Calculated properties

We ran DFT (LDA) on AlGa2PAs2 in I-4m2 (+1% uniaxial strain along [100]) and found that its theoretical energy band gap is 1.23 eV.
We ran DFT (PBEsol) on KRbCaZn2Se4 in Cm and found that its theoretical energy band gap is 1.72 eV.
We ran HSEsol on LaTaAs in P4/nmm (on the lattice of LaZrAs) and found that its theoretical energy band gap is 0.00 eV.
We ran TASK on InAl3N4 in R3m and found that its theoretical energy band gap is 2.28 eV.
When NaLiSrSiO4 in I-4 (-2% biaxial strain in the (001) plane) is calculated with evGW0@r²SCAN, the theoretical energy band gap is 7.64 eV.
We ran HISS on MgSc2HfO6 in R3 and found that its theoretical energy band gap is 7.28 eV.
We ran HSE03 on SnGe9Si2 in P3m1 and found that its theoretical energy band gap is 0.00 eV.
We ran hybrid DFT (HSE06) on Mg2Cd3S5 in R3m and found that its theoretical energy band gap is 2.70 eV.
We ran r²SCAN+D4 on monoclinic Cu2SiS3 in Cc and found that its theoretical energy band gap is 1.69 eV. Experiment gives it a band gap of 2.56 eV (powder).
We ran AM05 on KNaCd2Bi2 in P4mm and found that its theoretical energy band gap is 0.00 eV.
When BaRaCaTeO6 in F-43m is calculated with hybrid DFT (HSE06), the theoretical energy band gap is 5.00 eV.
We ran mBJ on silicon carbide (SiC) in I2_12_12_1 (at 15 GPa) and found that its theoretical energy band gap is 0.00 eV. Experimentally, SiC (hexagonal, P63mc) at ambient pressure has a band gap of 3.26 eV.
When Pb3CdTe2S2 in Pmmm is calculated with r²SCAN+rVV10+SOC, the theoretical energy band gap is 0.15 eV.
When LaYTa2O8 in P2 is calculated with hybrid DFT (HSE06), the theoretical energy band gap is 5.65 eV.
When CdAsSe3 in R-3 is calculated with r²SCAN+D4, the theoretical energy band gap is 1.34 eV.
We ran PBEsol+SOC on Ta3Cr in Pm-3n and found that its theoretical energy band gap is 0.00 eV.
We ran hybrid DFT (HSE06) on Ag3VS3Se in R3m and found that its theoretical energy band gap is 1.70 eV.
We ran DD-RSH-CAM on MgGeN2O8 in C2/m and found that its theoretical energy band gap is 5.57 eV.
We ran GW (G0W0 from r²SCAN) on KNaMg2Bi2 in P4mm and found that its theoretical energy band gap is 1.02 eV.
When half-Heusler TiPtGe in F-43m (at 6 GPa) is calculated with GW (G0W0 from HSE06), the theoretical energy band gap is 1.49 eV.
When ZrCoGe2Si2 in R3m is calculated with hybrid DFT (HSE06), the theoretical energy band gap is 0.00 eV.
When PbSi3C3Sn in Pm (+1% biaxial strain in the (001) plane) is calculated with hybrid DFT (HSE06), the theoretical energy band gap is 0.00 eV.
We ran DFT (LDA) on P2Se in P2_1/m (-1.5% biaxial strain in the (001) plane) and found that its theoretical energy band gap is 0.00 eV.
When barium zinc tungstate (Ba2ZnWO6) in Fm-3m (+1.2% biaxial strain in the (110) plane) is calculated with BLYP, the theoretical energy band gap is 2.78 eV.
We ran HISS on In5N2AsSb2 in R3m and found that its theoretical energy band gap is 0.00 eV.
We ran r²SCAN+SOC on Sb2ScAlO6 in R3m (+0.75% shear strain between [1-100] and [0001]) and found that its theoretical energy band gap is 3.67 eV.
When PbZnTe2 in P3m1 is calculated with HISS+SOC, the theoretical energy band gap is 0.56 eV.
We ran hybrid DFT (HSE06) on calcium indate (CaIn2O4) in Fd-3m (-3.6% biaxial strain in the (001) plane, other dimensions held) and found that its theoretical energy band gap is 3.95 eV. Experiment gives unstrained CaIn2O4 (Pnma) a band gap of 3.2 eV (powder, approximate, RuO2-loaded photocatalyst).
We ran evGW@r²SCAN on germanium disulfide (GeS2) in I-42d and found that its theoretical energy band gap is 4.71 eV. Experiment gives GeS2 (phase not stated) a band gap of 3.4 eV.
When VAg2 in P6/mmm is calculated with hybrid DFT (HSE06) (remark: not the ground state; doubtful), the theoretical energy band gap is 0.00 eV.
We ran evGW0@r²SCAN on Al2BP2As in P3m1 (-1% biaxial strain in the (10-10) plane) and found that its theoretical energy band gap is 1.84 eV.
We ran HSE06+D3(BJ) on PCl2Br in P1 (on the lattice of AsCl2Br) and found that its theoretical energy band gap is 3.75 eV.